Simulation summary

When the (010) surface of monoclinic FeAsO4 in P21/c (12.2 Å film) is calculated with hybrid DFT (HSE06) (remark: not the ground state), the calculated energy band gap is 3.57 eV.

We ran DFT (r2SCAN) on a (1 0 0)-oriented TiSi2-type Al2Ru surface (10.6-Å-thick slab) and found that its calculated energy band gap is 0.00 eV. Experimentally, bulk Al2Ru (Fddd) has a band gap of 0.3 eV (polycrystal, 95% dense, Arrhenius fit of resistivity above 500 K).

When IrP2 in P21/c is calculated with DFT-LDA (remark: doubtful: it includes the strain energy of another functional's geometry), the enthalpy of formation is -0.80 eV atom⁻¹.

We ran SCAN+rVV10 on cubic Ag2MoO4 and found that its enthalpy of formation is -1.35 eV atom⁻¹. In experiments on it, the formation enthalpy is -840.6 kJ/mol (298.15 K).

We ran DFT (PBEsol) on monoclinic Pb6S8SeSn6Te3 in Cm and found that its enthalpy of formation is -0.46 eV atom⁻¹.

We ran r2SCAN+D3(BJ) on a (10-10)-oriented hexagonal InPdTi surface in P6_3/mmc (4.0-Å-thick slab) and found that its E_surf is 1.91 J m-2.

When a (0 0 1)-oriented tetragonal AlO4Sr2 surface in I4/mmm (18.7-Å-thick slab) is calculated with HISS (remark: doubtful: it includes the strain energy of another functional's geometry), the E_surf is 0.60 J m-2.

When Cs2MgCl4 in I4/mmm is calculated with PET-MAD-S 1.6 (machine-learned potential), the enthalpy of formation is -2.29 eV atom⁻¹.

We ran rVV10 on gold replacing selenium (AuSe) (site 2 of 2) in orthorhombic O2Se in Pmc2_1 (1 out of 8) and found that its ΔE_sub is 3.41 eV.

When HfZr3Mo4Si4 in Pm is calculated with SevenNet-l3i5 (machine-learned potential), the transverse acoustic velocity vT in polycrystalline form is 2.640 km s⁻¹ and the elastic Debye temperature θD is 343.8 K.

We ran MACE-MPA-0 (machine-learned potential) on orthorhombic Pt3Ti2 in Cmcm and found that its enthalpy of formation is -0.92 eV atom⁻¹.

We ran WC on monoclinic C3Ti2Zr2 in C2/m and found that its density of states N(E) averaged over approximately EF ± 0.2 eV is 0.446 states/eV per atom.

When bismuth replacing silicon (BiSi) in trigonal Si2Ti in P3_212 (1 out of 18) is calculated with SevenNet-l3i5 (machine-learned potential), the ΔE_sub is 2.09 eV.

We ran DFT (r2SCAN) on a neutral rhodium vacancy defect (VRh) in orthorhombic Al6CoRh2Ru3 in Immm (24 atoms per supercell, pure elements as reference) and found that its formation energy is 3.09 eV.

We ran hybrid DFT (HSE06) on a (1 0 0)-oriented orthorhombic BaNiO5Y2 surface in Immm (3.7-Å-thick slab) (remark: not the ground state) and found that its CBM depth below vacuum is 1.51 eV.

We ran r2SCAN+D3(BJ)-ATM+SOC on the (10-10) surface of TaW4Mo in P-3m1 (11.7 Å film) and found that its density of states N(E) averaged over approximately EF ± 0.2 eV is 0.594 states/eV per atom.